formula  space group  case  theory  result  lab value
ordered W0.25Mo0.75S1.5Se0.5  Cm, No. 8  -  PET-OMat-S+D3(BJ) (machine-learned potential)  lowest Γ-point phonon frequency excluding acoustic modes (imaginary reported as negative) 25.65 1/cm  -
WSSe  P-6m2  -  HSE06@PBE  computed minimum direct band gap 1.538 eV  WSSe (alloy, P63/mmc): optical gap 1.77 eV (1 layer, micro-photoluminescence peak)
Ga2ScYO6  R3, No. 146  -  GGA-PBE  computed minimum direct band gap 3.714 eV  -
AlGaO3  Cm, No. 8  -3% (001) biaxial strain  PET-OMAD-S (machine-learned potential)  strain-induced change in total energy 18.42 meV per atom; average in-plane normal stress (+ tensile, − compressive) -9.633 GPa  -